1. GaNH2 (P3m1, #156): DD-RSH-CAM theoretical band gap 6.20 eV
2. intermetallic TaPt2 (I4/mmm, #139): HSE06 (remark: without LO-TO splitting) highest zone-center phonon 183 cm⁻¹
3. GeSi5 (P3m1, #156), at 0.5 GPa: r2SCAN theoretical smallest direct gap 1.782 eV
4. intermetallic Au3AgZn4 (R-3m, #166), at 10 GPa: OFR2 density of states within about 0.2 eV of the Fermi level 0.230 states/eV per atom
5. TiNiIn (P-62m): LDA (remark: doubtful: it includes the strain energy of another functional's geometry) formation energy -0.33 eV per atom
6. Rb2NaRhI6 (rubidium sodium rhodium iodide) (P-3m1, #164): LDA hole mass (harmonic mean over directions) 0.836 m_e, highest zone-centre vibration of the computed cell 217.9 cm⁻¹
7. HfGeO4 (Cmmm, #65): HSE06 theoretical band gap 3.39 eV
8. tetragonal InAgS2, -1% uniaxial strain along [100]: PBEsol volume 23.8 Å³ per atom; vs measured: unstrained InAgS2 (I-42d): volume = 24.16 Å³/atom (diffraction)
9. In3B3AlAs7 (R3m, #160): MACE-MPA-0 (machine-learned potential) lowest optical phonon at the zone centre (negative if imaginary) 20.10 cm⁻¹
10. BeZnSn2As4 (beryllium zinc tin arsenide) (I-4, #82): HSE12 electron effective mass 0.09 electron masses
11. 2H-TaS2 (P63/mmc), +3% biaxial strain in the (0001) plane, other dimensions held: r2SCAN+D3(BJ) mean distance to the nearest neighbour 2.494 Å, shortest distance from Ta to its first shell of neighbours 2.494 Å, longest distance from Ta to its first shell of neighbours 2.494 Å
12. AlAsSe3 (C2/m, #12): SCAN0 theoretical smallest direct gap 2.265 eV
13. SnZn2SiAs4 (I-42m, #121), +1.6% biaxial strain in the (001) plane: HISS theoretical band gap 1.01 eV
14. Zr2N2Te (P63/mmc, #194), +2% biaxial strain in the (0001) plane: HSE06 theoretical band gap 0.00 eV
15. intermetallic Ti3Ni2Ga (P4/mmm, #123), on the lattice of Sc3Ni2Ga: PBEsol+DMFT largest lasting moment of a d shell in the paramagnet 0.504 μB, largest instantaneous moment of a d shell 1.717 μB, mass enhancement of the quasiparticles 1.511
16. YCuSnSe3 (yttrium copper tin selenide) (Ama2, #40): PBEsol formation energy -0.97 eV per atom
17. YScO4 (yttrium scandium oxide) (Cm, #8): r2SCAN lowest optical phonon at the zone centre (negative if imaginary) 166.1 cm⁻¹, mean electronic relative permittivity 4.192, long-wavelength refractive index (mean over directions) 2.047
18. MgLaY (I4mm): rVV10 density of states within about 0.4 eV of the Fermi level 1.243 states/eV per atom
19. ZrNbAs (zirconium niobium arsenide) (I4/mmm, #139), +1.6% biaxial strain in the (001) plane, other dimensions held: HISS lowest optical phonon at the zone centre (negative if imaginary) 113.3 cm⁻¹
20. Co3Al2Ge (cobalt aluminum germanide) (Cmmm, #65): HSE06 magnetic moment 0.36 μB per atom
21. intermetallic Sr6Cu2AuBi3 (Immm, #71): BEEF-vdW volume 32.9 Å³ per atom
22. NaCaClBr2 (Cmcm): HSE06 hole mass (harmonic mean over directions) 1.417 m_e, shear modulus (Hill average) 6.12 GPa, Young's modulus (Hill average) 16.59 GPa, highest zone-centre vibration of the computed cell 231.0 cm⁻¹, Poisson's ratio (Hill average) 0.356, longitudinal speed of sound in a polycrystal 3.014 km/s
23. Y2LaNC2 (P-3m1, #164), -1% biaxial strain in the (0001) plane: HSE06 volume 16.8 Å³ per atom
24. CaZrO3 (calcium zirconium oxide) (R3c, #161): PBEsol long-wavelength refractive index (mean over directions) 2.128, birefringence (extraordinary less ordinary index) -0.043; vs measured: CaZrO3 (orthorhombic perovskite, Pnma): refractive index = 2.06 (at 589 nm, greatest principal value)